DFT results

We ran SG4 on CuIn3As2Se2 in P-4m2 and found that its elastic constant C44 is 30.17 GPa, its Poisson's ratio (Hill average) is 0.332, its longitudinal speed of sound in a polycrystal is 3.958 km/s, its transverse speed of sound in a polycrystal is 1.987 km/s and its elastic Debye temperature is 223.7 K.
When Ti₃SnO₈ in P2, #3 (+1.5% [100] uniaxial strain) is calculated with PBEsol, the calculated smallest direct gap is 2.531 eV.
We ran LDA on V₇Ru in I4/mmm, #139 (-4.5% [001] uniaxial strain) and found that its density of states within about 0.2 eV of the Fermi level is 0.992 states/eV per atom.
When C₁₀F₈ in P2₁/c, #14 (pressurized to 1 GPa) is calculated with r²SCAN+D3(BJ) (remark: doubtful: two programs disagree under rVV10), the lattice constant a is 8.609 Å, the lattice constant c is 8.403 Å and the change in volume is -7.038 %.
We ran HSE06 on Cu₂CdGeSe₄ (copper cadmium germanium selenide) in C2, #5 (remark: doubtful: it includes the strain energy of another functional's geometry) and found that its energy relative to the I-42m order is 16.02 meV/atom.
When Co₄Pt₃Mn₂ in C2/m, #12 is calculated with HSE06, the density of states within about 0.2 eV of the Fermi level is 0.305 states/eV per atom, the spin polarisation near the Fermi level is -30.97 % and the largest spin moment on one atom is 3.965 μB.
When gamma-TiAl in P4/mmm is calculated with PET-OMat-S (machine-learned potential), the lowest optical phonon at the zone centre (negative if imaginary) is 266.4 cm⁻¹.
When Y₂CoPd₃ in R-3m, #166 is calculated with MACE-MPA-0 (machine-learned potential), the bulk modulus is 110 GPa.
When Al₄SiC₄ in P6₃mc, #186 (pressurized to 1.5 GPa) is calculated with B1WC, the calculated smallest direct gap is 2.777 eV. When Al4SiC4 (hexagonal wurtzite-type Al4SiC4, P63mc) at ambient pressure is measured, the smallest direct gap is 3.2 eV (phase modulated spectroscopic ellipsometry).
When W₃MoCu₂Al₁₀ in P4/mmm, #123 (-1% isotropic strain within the (001) plane) is calculated with r2SCAN, the strain normal to the (001) plane is 0.445 %.
We ran PBEsol on Ca3SiO in Imma (-0.5% uniaxial strain along [010]) and found that its volume is 20.3 Å³ per atom. Measurements on unstrained Ca3SiO (Pnma) find a volume of 20.98 Å³/atom (diffraction).
We ran PET-OMat-S (machine-learned potential) on MnFe₂Co₄Ni₂ in P3m1, #156 and found that its volume is 11.0 Å³ per atom.
We ran HSE06 on delafossite ScCuO₂ in R-3m, #166 and found that its volume is 12.9 Å³ per atom. Measurements on ScCuO2 (R-3m) find a volume of 12.75 Å³/atom (diffraction).
When KAg₃ZrSe₂S₂ in Cmm2, #35 (biaxially strained by +3% in the (001) plane, cell otherwise fixed) is calculated with r2SCAN, the electron effective mass is 0.32 electron masses.
We ran MS-PBEl on BaSrAg₂P₂ in P-3m1, #164 and found that its formation energy is -0.78 eV per atom.
We ran r2SCAN on K₂Sb₂SSe₃ in P1, #1 (pressurized to 2 GPa) and found that its volume is 29.4 Å³ per atom.